Simulation summary

Calculations on RbK2TlCl4 (P2/m) with DD-RSH-CAM yield a calculated smallest direct gap of 6.949 eV.
With HSE06 hybrid DFT, we obtain for CaCdAl$_8$O$_{14}$ (C2) (uniaxial strain ε = -0.75% along [010]) a calculated smallest direct gap of 5.242 eV.
Calculations on Ti$_2$Ge$_5$C$_7$ (R3m) (-2.4% (0001) biaxial strain) with GFN1-xTB (tight binding) yield a calculated smallest direct gap of 1.234 eV.
With RS-DDH, we obtain for Mg$_3$Cd$_3$Se$_2$Te$_4$ (P3m1) (+0.5% (0001) biaxial strain) a calculated smallest direct gap of 1.979 eV.
Calculations on lithium potassium tungstate (I-4) with B3PW91 yield a calculated smallest direct gap of 7.094 eV.
Calculations on K$_2$TiTeO$_6$ (Fm-3m) with r2SCAN meta-GGA (remark: doubtful: two programs disagree under PBEsol) yield a calculated smallest direct gap of 1.969 eV.
With DD-RSH-CAM, we obtain for ordered ZrGe$_{0.5}$Si$_{0.5}$O$_4$ (I-4) a calculated smallest direct gap of 7.559 eV.
Calculations on Pb2SeTe (Pmm2) (+1.6% uniaxial strain along [010]) with HISS yield a calculated smallest direct gap of 0.912 eV, an energy relative to the unstrained cell of 2.749 meV/atom and a uniaxial stress, positive in tension of 1.656 GPa. In experiments on unstrained PbSe0.5Te0.5 (alloy, Fm-3m), the band gap is 0.3 eV (300 K, optical gap).
Calculations on Al2SnO5 (Cmcm) (on the lattice of Al2TiO5) with HSE06 hybrid DFT yield a calculated smallest direct gap of 5.740 eV.
With r2SCAN0, we obtain for ordered Zr$_{0.5}$Ti$_{0.25}$Hf$_{0.25}$O$_2$ (C222) (same cell size and shape as Zr$_2$TiGeO$_8$) a calculated smallest direct gap of 5.917 eV.
Calculations on AgSnCl3 (P1) with ωB97X yield a calculated smallest direct gap of 8.633 eV.
With SCAN0, we obtain for Rb$_2$SF$_4$Br$_2$ (I4/mmm) (same cell size and shape as Rb$_2$SeF$_4$Br$_2$) a calculated smallest direct gap of 2.926 eV.
With GW (G₀W₀@HSE06), we obtain for LaPbSbO6 (P312) (at 20 GPa) a calculated smallest direct gap of 5.026 eV.
Calculations on Sr$_4$Sb$_2$O (I4mm) (uniaxial strain ε = +2% along [001]) with MN12-SX yield a calculated smallest direct gap of 1.757 eV.
Calculations on rhombohedral bismuth ferrite (R3c) (-1% (10-10) biaxial strain) with DSH yield a calculated smallest direct gap of 4.365 eV and a largest spin moment on one atom of 4.331 μB. As measured, BiFeO3 (R3c) has an ordered moment of 3.9 μB (for Fe, give or take 0.2, including the spin that spreads onto neighbouring oxygen, at 5 K, by inelastic neutron scattering, on a single crystal).
With WC, we obtain for MgZn3O4 (P3m1) (+0.75% uniaxial strain along [0001]) a calculated smallest direct gap of 1.292 eV. Measurements on Mg0.25Zn0.75O (alloy, wurtzite, P63mc) find a band gap of 3.8 eV (film, 300 K, optical absorption).
Calculations on ordered CsPbICl$_{1.5}$Br$_{0.5}$ (Amm2) ([100]–[001] shear strain: +1.8%) with DFT-LDA yield a calculated smallest direct gap of 1.430 eV.
Calculations on GeBi$_2$Te$_4$ (R3m) with HSE12+SOC (remark: doubtful: the gap is so narrow that the bands may be crossed or inverted) yield a calculated smallest direct gap of 0.117 eV. In the lab, GeBi2Te4 (trigonal, R-3m) shows a band gap of 0.19 eV.
With DD-RSH-CAM, we obtain for Cs2Ag2TiTe4 (C222) a calculated smallest direct gap of 2.588 eV.
Calculations on SrSe3 (Pc) with MS-PBEl yield a calculated smallest direct gap of 1.008 eV.
With DD-r2SCANH, we obtain for ordered Rb$_{0.5}$Cs$_{0.5}$YS$_2$ (P-6m2) a calculated smallest direct gap of 4.718 eV.
With TASK, we obtain for ordered CuIn$_{0.5}$Ga$_{0.5}$S$_2$ (I-4) (uniaxial strain ε = -0.75% along [110]) a calculated smallest direct gap of 1.407 eV.
Calculations on SiGe (Imm2) (at 0.5 GPa) with HSE06 hybrid DFT yield a calculated smallest direct gap of 0.875 eV.
Calculations on Sn2TiO4 (P-3m1) with HSE06 hybrid DFT yield a calculated smallest direct gap of 2.878 eV. When Sn2TiO4 (P42/mbc) is measured, the band gap is 1.5 eV (powder, surface photovoltage spectroscopy).
Calculations on ordered In$_{0.2}$Al$_{0.8}$P (R3m) (+1% (0001) biaxial strain) with DFT (PBEsol) yield a calculated smallest direct gap of 1.870 eV.
Calculations on SnPb$_4$S$_2$Te$_3$ (Cm) with HSE06 hybrid DFT yield a calculated smallest direct gap of 0.736 eV.
Calculations on zirconium tetrachloride (I-42m) with HSE06+D3 yield a calculated smallest direct gap of 5.965 eV.
Calculations on GaGe$_3$C$_3$N (Pm) with HSE06 hybrid DFT yield a calculated smallest direct gap of 3.547 eV.
Calculations on ZnSn$_3$O$_4$ (Pmm2) with rVV10 yield a calculated smallest direct gap of 1.810 eV.
Calculations on RbNaZnO$_2$ (C2/c) (same cell size and shape as KNaZnO$_2$) with r2SCAN+D3(BJ) yield a calculated smallest direct gap of 2.684 eV.
With rev-vdW-DF2, we obtain for TiPt3S3Se5 (Pm) (on the lattice of ZrPt3S3Se5) (remark: doubtful: the gap is so narrow that the bands may be crossed or inverted) a calculated smallest direct gap of 0.243 eV.
With HSE06 hybrid DFT, we obtain for anticotunnite lithium oxide ((001)-plane biaxial strain: +2.4%, cell clamped out of plane) a calculated smallest direct gap of 7.105 eV.